Computed values

## orthorhombic CuC2N3 (No. 63), point defect Ge_C, 1/12 substitution
DFT (LDA) results
remark: doubtful
computed widest gap near the Fermi level: 1.235 eV

## β-InSe, point defect Ru_In, 1/16 substitution
HSE06+D3(BJ) results
computed widest gap near the Fermi level: 0.342 eV
computed gap between filled and empty levels: 0.000 eV
lab value: undoped InSe (P63/mmc): band gap 1.34 eV (single crystal, 17 K, optical absorption edge)

## monoclinic Lu2Ge2O7 (No. 12), point defect S_O (site 3 of 3), 1/21 substitution
CAM-B3LYP results
computed widest gap near the Fermi level: 7.607 eV
computed gap between filled and empty levels: 7.607 eV

## In2AlGa5As6Sb2 (P3m1), middle pair
DFT-HSE06 results
computed widest gap near the Fermi level: 0.349 eV
computed gap between filled and empty levels: 0.349 eV

## Cd3ZnSe2Te2 (Pm), neutral Te vacancy (next to 2 Cd and 2 Zn), 32-atom cell
evGW@r2SCAN results
computed widest gap near the Fermi level: 2.202 eV
computed gap between filled and empty levels: 2.202 eV

## wurtzite CdTe
AK13 results
computed widest gap near the Fermi level: 1.881 eV
computed gap between filled and empty levels: 1.881 eV
lab value: CdTe (hexagonal, P63mc): optical gap 1.41 eV (SILAR-grown polycrystalline film, 272 nm thick, grain size about 22 nm)

## tetragonal copper aluminum tin selenide (CuAlSnSe4) (No. 82), point defect S_Se, 1/20 substitution
DFT-HSE06 results
computed widest gap near the Fermi level: 1.802 eV
computed gap between filled and empty levels: 1.802 eV
lab value: undoped CuAlSnSe4 (tetragonal): band gap 1.9 eV

## triclinic V2OF4 (No. 2), point defect Ti_V, 1/8 substitution
HSE12 results
computed widest gap near the Fermi level: 2.494 eV
computed gap between filled and empty levels: 2.494 eV
net spin moment of the cell: 15 μB
largest spin moment on one atom: 2.328 μB